cubic Ta₄InTe₄Se₄ (F4̄3m) was studied in PBEsol, where its formation energy per atom equals -0.55 eV/atom.
monoclinic Pb₃Sn₂Se₅ (C2/m) was studied in PBEsol, where its formation energy per atom equals -0.50 eV/atom.
Within PET-OMat-S (machine-learned potential), orthorhombic MgCdZn₄S₄Se₂ (C222) is found to have a formation energy per atom of -0.84 eV/atom.
SnGe (P-3m1) was studied in PBE (remark: doubtful: it includes the strain energy of another functional's geometry), where its formation energy per atom equals 0.13 eV/atom.
zinc-blende InSb (F-43m) was studied in LDA, where its formation energy per atom equals -0.09 eV/atom. As measured, it has a formation enthalpy of -30.5 kJ/mol (cubic, 298 K).
Within PET-OMAD-S (machine-learned potential), a two-dimensional (2D) nanosheet of rhombohedral PtSnMoSe₆ (R3) (1 layer) (remark: doubtful: it includes the strain energy of another functional's geometry) is found to have a formation energy per atom of -0.28 eV/atom.
rhombohedral Ta₆NbC₇ (R3̄m) was studied in PBEsol, where its formation energy per atom equals -0.67 eV/atom.
rhombohedral Cs₂CdS₂O₆ (R3̄m) was studied in SevenNet-l3i5+D3(BJ) (machine-learned potential), where its formation energy per atom equals -1.61 eV/atom.
Within PBEsol, a sheet of BN (P-6m2) (1 layer) (remark: doubtful: it includes the strain energy of another functional's geometry) is found to have a formation energy per atom of -1.32 eV/atom.
monoclinic Mo₃ReS₅Te₃ (Cm) was studied in PBE+D3(BJ), where its formation energy per atom equals -0.58 eV/atom.
Within PBEsol, Sb2Ga2YN5 (I-4m2) (remark: doubtful) is found to have a formation energy per atom of -0.04 eV/atom.
monoclinic Cs₂SiSe₃ (C2/m) was studied in PBEsol, where its formation energy per atom equals -1.01 eV/atom.
B11 TiAg was studied in PBEsol, where its formation energy per atom equals -0.08 eV/atom. As measured, it has a formation enthalpy of -3.199 kJ/mol (powder, direct synthesis calorimetry).
Within MACE-MPA-0+D3(BJ) (machine-learned potential), a two-dimensional (2D) nanosheet of rhombohedral Hf₂N₂ClBr (R3m) (1 layer) is found to have a formation energy per atom of -1.98 eV/atom.
Within PW91, hexagonal ZrTiN₂ (P6̄m2) (remark: doubtful: it includes the strain energy of another functional's geometry) is found to have a formation energy per atom of -1.63 eV/atom.
Within LDA, tetragonal V₃B₂ (P4/mbm) (remark: doubtful: it includes the strain energy of another functional's geometry) is found to have a formation energy per atom of -0.76 eV/atom. As measured, it has a formation enthalpy of -72.6 kcal/mol (298 K).
trigonal Li₃Ag₅ (P3m1) was studied in MACE-MPA-0 (machine-learned potential), where its formation energy per atom equals -0.08 eV/atom.
Within PBE, rhombohedral Al₂CS (R3̄m) is found to have a formation energy per atom of -0.39 eV/atom.
Within PET-MAD-S 1.6 (machine-learned potential), monoclinic MgZnSi₂N₄ (Pc) is found to have a formation energy per atom of -1.20 eV/atom.
Within PET-OMAD-S (machine-learned potential), Ga3AlAs3N (Pm) is found to have a formation energy per atom of -0.29 eV/atom.
Hg2MnReO6 (Fm-3m) was studied in PBEsol (remark: not the ground state; doubtful: it includes the strain energy of another functional's geometry), where its formation energy per atom equals -0.97 eV/atom.
Within r2SCAN+D3(BJ), trigonal NbMoS₃Se (P3m1) is found to have a formation energy per atom of -1.07 eV/atom.
Within PBE+D3(BJ), a sheet of InSbSTe2 (R3m) (1 layer) is found to have a formation energy per atom of -0.20 eV/atom.
Hf2Zr2CN3 (R3m) was studied in PBEsol, where its formation energy per atom equals -1.70 eV/atom.